Calculated properties

When trigonal Hf2FeCu3Al2 [P3m1] is calculated with r2SCAN, the computed electronic band gap is 0.00 eV.
When orthorhombic SrCuSe2 [Cmcm] (+2.4% biaxial strain in (001), no Poisson relaxation) is calculated with HSE06, the computed electronic band gap is 0.00 eV.
We ran r2SCAN on monoclinic Zn5HgO6 [C2/m] and found that its computed electronic band gap is 0.16 eV.
We ran HISS on tetragonal UAgP2 [I4/mmm] and found that its computed electronic band gap is 0.00 eV.
We ran BEEF-vdW on orthorhombic Sc4As3S [Cmmm] (keeping the Sc4P3S lattice) and found that its computed electronic band gap is 0.00 eV.
We ran PBEsol on tetragonal GdMnRuGe2 [I-4m2] (biaxially strained by +1% in the (001) plane) and found that its computed electronic band gap is 0.00 eV.
We ran N12-SX on monoclinic Ag4AlGa3Se8 [C2] and found that its computed electronic band gap is 1.58 eV.
When C18H16S2 [P21/c] (at 1.5 GPa) is calculated with HSEsol, the computed electronic band gap is 3.27 eV.
When trigonal Ga3Al5N7Sb [P3m1] is calculated with vdW-DF2, the computed electronic band gap is 0.00 eV.
We ran r2SCAN+rVV10 on C16H11ClO [P1] and found that its computed electronic band gap is 2.34 eV.
We ran PBEsol on CoPdNi2Si4 [Pm] (-1.5% biaxial strain in the (001) plane) and found that its computed electronic band gap is 0.00 eV.
When Mg3Pb5S8 [R3m] is calculated with HSE06, the computed electronic band gap is 1.57 eV.
Experimentally, Si (P63/mmc) has a band gap of 1.2 eV (4-layer polytype, optical transmission). We ran HSEsol on 2H-elemental silicon and found that its computed electronic band gap is 0.91 eV.
We ran PBEsol+U on tetragonal ScNb2Al4 [I4/mmm] and found that its computed electronic band gap is 0.00 eV.
When orthorhombic Fe3Pd5 [Cmmm] (NSP calculation) is calculated with LAK, the computed electronic band gap is 0.00 eV.
When triclinic Fe3AlInSi3 [P-1] (biaxially strained by +2% in the (001) plane) is calculated with vdW-DF-C09 (remark: doubtful: the gap is so narrow that the bands may be crossed or inverted), the computed electronic band gap is 0.13 eV.